Simulation summary

## magnesium telluride (MgTe) (No. 216), temperature: 300
DFT (r2SCAN) results
c-axis lattice thermal conductivity at room temperature from the Boltzmann transport equation with r2SCAN: 18.07 W/m-K

## Gd3AlO (No. 127)
hybrid DFT (HSE06) results
theoretical bandgap energy: 0.00 eV

## Sc2MgZn3 (P-3m1), (11-20) surface
DFT (r2SCAN) results
WF: 4.00 eV

## Cs2MgSnTe4 (No. 121)
DFT (r2SCAN) results
net magnetic moment μ: 0.00 μB/atom

## (01-12)-oriented corundum-type indium oxide surface (No. 167)
r2SCAN+rVV10 results
surface energy: 1.53 J/m^2

## trirutile cobalt tantalate
r2SCAN+U, with HSE06's ε∞ results
maximum phonon frequency ω_max at Γ (with NAC): 888 1/cm
zero-frequency birefringence: 0.0019

## Sn3WO6 (P1)
DFT (r2SCAN) results
high-frequency dielectric constant ε_∞: 3.90
lowest Γ-point optical vibrational wavenumber: 25 1/cm
maximum phonon frequency ω_max at Γ (with NAC): 981 1/cm
mean polar phonon frequency: 91 1/cm

## Ra2DyNbO6 (Fm-3m)
DFT (r2SCAN) results
atomic volume: 15.6 Å³/atom

## YIr2P (No. 141), gap: HSE06, wavelength: 365, period: 100, width: 30, height: 150
Meep, on PBEsol results
extinction ratio of the wire grid at 365 nm: 28.7 dB
optical transmission through the wire-grid polarizer (WGP) at 365 nm: 65 %

## MgMn(CO3)2 (No. 148)
r2SCAN+U results
incompressibility: 115 GPa

## Mg4ZnSe5 (P21)
DFT (r2SCAN) results
net magnetic moment μ: 0.00 μB/atom

## HfZr7 (Immm), (031) surface
DFT (r2SCAN) results
surface energy: 1.98 J/m^2

## Co2Al5 (P63/mmc), (0001) surface, no spin
DFT (r2SCAN) results
surface energy: 1.59 J/m^2

## BeCdGe2As4 (I-42m), start: HSE06
G0W0@HSE06 results
minimum direct energy gap E_g from HSE06-based G₀W₀: 0.48 eV
difference between the lowest direct and fundamental band gaps (E_dir − E_g) from G₀W₀ on top of HSE06: 0.11 eV

## (11-20)-oriented Sr3Ta2O8 surface (No. 166)
DFT (r2SCAN) results
surface energy: 0.77 J/m^2

## PrLuSe3 (No. 63)
hybrid DFT (HSE06) results
remark: 4f levels left out
theoretical minimum direct band gap: 1.61 eV
theoretical band gap with SOC: 1.06 eV
experimental value: band gap 1.56 eV (powder, diffuse reflectance)